Simulation summary

When HfZr2Ti2O10 (space group R3m) (at 5 gigapascals) is calculated with DFT (PBEsol), the calculated E_g^dir is 1.850 eV. We ran HSE06+D3(BJ) on C8H12 (space group C2/c) and found that its calculated E_g^dir is 7.200 eV. When SnSe2 (space group C2/c) is calculated with hybrid DFT (HSE06), the calculated E_g^dir is 0.901 eV. As measured, SnSe2 (phase not stated) has a smallest direct gap of 1.97 eV (single crystal, 77 K, allowed direct transitions, n-type, optical absorption). When Ca2TiO4 (space group P4_122) is calculated with hybrid DFT (HSE06), the calculated E_g^dir is 4.947 eV. When SiC (space group P3m1) (+1.5% [11-20]/[0001] shear strain) is calculated with DFT (LDA), the calculated E_g^dir is 2.775 eV. Measurements on unstrained SiC (cubic, F-43m) find a smallest direct gap of 6.0 eV (300 K). We ran GW (G0W0 from r2SCAN) on C2H3AuClN (space group P2_1/m) (at 2 gigapascals) and found that its calculated E_g^dir is 5.301 eV. We ran r2SCAN+D3(BJ) on GaAlS3 (space group Cmc2_1) and found that its calculated E_g^dir is 3.047 eV. When In2Ga2P3As (space group Pm) ((001) plane strained biaxially by +0.75%) is calculated with DFT (PBEsol), the calculated E_g^dir is 0.225 eV. When Sr2CaBr6 (space group C2/m) (uniaxial strain ε = +0.75% along [001]) is calculated with r2SCAN0, the calculated E_g^dir is 6.512 eV. When Si3Ge5 (space group R3m) ((0001) plane strained biaxially by -1.5%) is calculated with r2SCAN+rVV10, the calculated E_g^dir is 1.025 eV. We ran LC-ωPBE on chalcopyrite CuAlS2 and found that its calculated E_g^dir is 7.974 eV. Measurements on it find a band gap of 3.4 eV. We ran hybrid DFT (HSE06) on Al5P2As3 (space group Imm2) and found that its calculated E_g^dir is 2.021 eV. When Al5N3PAs (space group Imm2) is calculated with DFT (r2SCAN), the calculated E_g^dir is 0.615 eV. We ran vdW-DF-C09 on C8H18N2O4 (space group C2/m) and found that its calculated E_g^dir is 5.100 eV. We ran HISS on C12H16NiO2Se8 (space group P-1) (at the lattice parameters of C12H16NiO2S8) and found that its calculated E_g^dir is 0.830 eV and its hole effective mass (harmonic mean over directions) is 1.190 m0. We ran SCAN on Zn2LaBiO6 (space group R-3) (+1.8% [11-20]/[1-100] shear strain) and found that its calculated E_g^dir is 2.232 eV. When Pb3O4 (space group Pbam) (uniaxial strain ε = +1% along [100]) is calculated with SOGGA11, the calculated E_g^dir is 2.050 eV. We ran hybrid DFT (HSE06) on Ga5Al3As8 (space group R3m) (R3m ordered phase, 25% dissimilar pairs) and found that its calculated E_g^dir is 1.723 eV and its energy relative to the R3m ordering with 38% unlike pairs is -0.597 meV/atom. When SrSn2Se3 (space group Immm) is calculated with DFT (r2SCAN), the calculated E_g^dir is 0.978 eV. When scheelite-type BaWO4 (space group I4_1/a) (starting from the C2/c structure) is calculated with hybrid DFT (HSE06) (remark: doubtful: a label or description may not fit the structure that was computed), the calculated E_g^dir is 6.263 eV and the energy per atom referenced to the I41/a structure is 0.000 meV/atom. We ran hybrid DFT (HSE06) on Ba4Al6O12Se (space group I-43m) and found that its calculated E_g^dir is 3.997 eV. When TeO2 (space group C2/c) (+1.5% [100]/[010] shear strain) is calculated with DD-r2SCANH, the calculated E_g^dir is 5.591 eV. Measurements on unstrained TeO2 (alpha-TeO2 (paratellurite), P41212) find a smallest direct gap of 3.79 eV (powder, diffuse reflectance spectroscopy). When LaYSc2O6 (space group P4/mmm) is calculated with GW (G0W0 from HSE06), the calculated E_g^dir is 4.217 eV. We ran vdW-DF2 on Hf4TiSSe9 (space group P3m1) and found that its calculated E_g^dir is 0.190 eV. When SiBi4Te7 (space group P-3m1) ((0001) plane strained biaxially by +1.5%) is calculated with hybrid DFT (HSE06), the calculated E_g^dir is 0.812 eV. We ran hybrid DFT (HSE06) on Na2Ga2SeTe3 (space group Fmm2) and found that its calculated E_g^dir is 1.345 eV. We ran hybrid DFT (HSE06) on CsYHgSe3 (space group Cmcm) and found that its calculated E_g^dir is 2.372 eV. As measured, it has a band gap of 2.54 eV (single crystal, (001) face, single-crystal optical absorption). When a two-dimensional structure of Pt2SSe3 is calculated with HSE03, the calculated E_g^dir is 2.150 eV. When MgAg2ZrSe4 (space group I-4) (at the lattice parameters of MgAg2TiSe4) is calculated with AM05, the calculated E_g^dir is 1.991 eV. We ran hybrid DFT (HSE06) on Ga4AlAs2Sb3 (space group Imm2) (+2% biaxial strain in the (100) plane, other dimensions held) and found that its calculated E_g^dir is 0.534 eV, its E(ε) − E(0) is 9.165 meV/atom and its direction-averaged in-plane stress σ_ip (positive for tension) is 2.759 GPa. We ran r2SCAN+D3(BJ) on PoAsBr (space group P3m1) and found that its calculated E_g^dir is 0.334 eV. When P4SO6 (space group P21/c) (at 2 GPa) is calculated with DFT (LDA), the calculated E_g^dir is 2.985 eV.